First-principles data

Mg₃Zn₃S₂Te₃Se (Cm, monoclinic)
functional: PET-OMat-S (machine-learned potential)
average volume per atom: 27 Å³ per atom

Nb₃Pd (Pm3̄n, cubic), at the lattice parameters of V₃Pd
functional: rev-vdW-DF2
DOS within ~0.2 eV of EF: 0.934 states/eV per atom

Zr₃PtGa₅ (P6̄2m, hexagonal)
functional: DFT (PBEsol)
formation energy per atom: -0.7 eV atom⁻¹

In₂Te (R3̄m, rhombohedral), at 2 gigapascals
functional: HISS+SOC
DOS within ~0.2 eV of EF: 0.319 states/eV per atom

Ca₂SbN₃ (C2/c, monoclinic)
functional: hybrid DFT (HSE06)
mass density: 4.271 g/cm3
mean nearest-neighbour distance: 2.134 Å
cell length a: 10.44 Å
b-axis lattice constant: 6.833 Å
lattice parameter c: 6.023 Å
conventional-cell β: 118.0 °

Pd3Cd (Pmm2)
functional: DFT (PBEsol)
average volume per atom: 15 Å³ per atom

SnHgSeTe (Pmc2₁, orthorhombic)
functional: optB88-vdW
formation energy per atom: -0.2 eV atom⁻¹

YIrAl (P-62m)
functional: PET-OMAD-S (machine-learned potential)
Voigt–Reuss–Hill shear modulus: 33.45 GPa
VRH Young's modulus: 91.99 GPa
elastic stiffness coefficient c11: 156.5 GPa
elastic stiffness coefficient c12: 92.50 GPa
elastic stiffness coefficient c13: 115.0 GPa
elastic stiffness coefficient c33: 151.3 GPa

Ti₄PtLi (P4/mmm, tetragonal)
functional: DFT (PBEsol)
elastic stiffness coefficient c33: 70.21 GPa
elastic stiffness coefficient c44: 64.86 GPa
VRH Poisson's ratio: 0.272
longitudinal acoustic velocity (polycrystalline average): 4.387 km/s
transverse elastic wave velocity in the polycrystal: 2.456 km/s
Debye temperature from elastic constants: 321.0 K

cubic ScN, +4.5% [111] uniaxial strain, lateral dimensions fixed
functional: DFT (LDA)
theoretical band gap: 0.0 eV
measured: unstrained ScN (Fm-3m): band gap 0.9 eV

AgInS₂ (Pmn2₁, orthorhombic)
functional: DFT (PBEsol)
remark: without LO-TO splitting
maximum zone-center phonon frequency (no LO-TO splitting): 348 cm^-1

HfNbCSb (P6₃mc, hexagonal)
functional: DFT (PBEsol)
formation energy per atom: -0.7 eV atom⁻¹

HfSiC2 (Cm)
functional: DFT (PBEsol)
remark: doubtful
harmonic mean of the directional hole effective masses: 1.176 m0

Cd2Zn2S3Se (Pmm2)
functional: SCAN
average volume per atom: 23 Å³ per atom

Sc₃RuAl₂ (P4/mmm, tetragonal)
functional: r2SCAN+D3(BJ)-ATM
DOS within ~0.4 eV of EF: 0.354 states/eV per atom

K₂CdCl₂Br₂ (I4/mmm, tetragonal)
functional: DFT (r2SCAN)
remark: without LO-TO splitting
maximum zone-center phonon frequency (no LO-TO splitting): 259 cm^-1

LaMo₂Si₂C (P4/mmm, tetragonal)
functional: DFT (r2SCAN)
electrical resistivity at 300 K: 51 μΩ cm

Mg₂RhIn₃ (R3̄m, rhombohedral)
functional: DFT (PBEsol)
bulk modulus B: 75 GPa

IrGa₂ (Immm, orthorhombic), at the lattice parameters of IrAl₂
functional: r2SCAN-L
DOS within ~0.2 eV of EF: 0.209 states/eV per atom
⟨vF⟩: 7.385 10⁵ m/s

ordered Nb₂W₀.₅Mo₀.₅ (P3̄m1, trigonal)
functional: DFT (r2SCAN)
mass density: 10.54 g/cm3
mean nearest-neighbour distance: 2.795 Å
cell length a: 4.563 Å
lattice parameter c: 5.690 Å
mean bond length between the W site and its 8 nearest neighbours: 2.807 Å

Sc₃C (R3̄c, rhombohedral), at the lattice parameters of Sc₃O
functional: DFT (LDA)
DOS within ~0.2 eV of EF: 1.342 states/eV per atom

PdPtNi₂ (P4/mmm, tetragonal), at the lattice parameters of FePtNi₂
functional: SCAN
theoretical band gap: 0.0 eV

LiCu₆Ge (P6̄m2, hexagonal)
functional: DFT (PBEsol)
remark: without LO-TO splitting
maximum zone-center phonon frequency (no LO-TO splitting): 423 cm^-1

Al₂Se₅ (C2/m, monoclinic), -3% [010] uniaxial strain, lateral dimensions fixed
functional: r2SCAN+D3(BJ)
remark: doubtful
minimum optical phonon frequency ω_min at the Γ point (imaginary modes negative): 10.11 cm^-1

MgSc₂SnN₄ (I4̄2m, tetragonal)
functional: N12
one-third of the trace of the high-frequency dielectric tensor: 6.175
direction-averaged n(0): 2.485
linear birefringence (e-ray index minus o-ray index): 0.008

L12 Ni₃Mn
functional: hybrid DFT (HSE06)
average volume per atom: 12 Å³ per atom
measured: volume 11.60 Å³/atom (diffraction)

In₃Al₄P₇ (R3m, rhombohedral), uniaxially strained by +1.2% along [11̄00]
functional: PBEsol+D3(BJ)
energy relative to the unstrained structure: 1.057 meV per atom
stress along the uniaxial loading direction (positive for tension): 1.266 GPa

GeF₄ (I4̄3m, cubic), at 6 gigapascals
functional: MACE-MPA-0+D3(BJ) (machine-learned potential)
minimum optical phonon frequency ω_min at the Γ point (imaginary modes negative): 172.7 cm^-1

TiZr₂N (Immm, orthorhombic)
functional: hybrid DFT (HSE06)
DOS within ~0.2 eV of EF: 0.374 states/eV per atom
⟨vF⟩: 4.602 10⁵ m/s
Voigt–Reuss–Hill shear modulus: 91.76 GPa
VRH Young's modulus: 230.6 GPa
VRH Poisson's ratio: 0.257
longitudinal acoustic velocity (polycrystalline average): 6.793 km/s

Cd₂HgMgSe₄ (Pmm2, orthorhombic)
functional: DFT (r2SCAN)
average volume per atom: 28 Å³ per atom

high-pressure clinoenstatite (MgSiO₃) (C2/c, monoclinic), at 4 gigapascals
functional: DFT (r2SCAN)
average volume per atom: 10 Å³ per atom
measured: MgSiO3 (Pbca) at ambient pressure: volume 10.39 Å³/atom (diffraction)

V₂MoCu (P4/nmm, tetragonal)
functional: DFT (LDA)
DOS within ~0.2 eV of EF: 0.666 states/eV per atom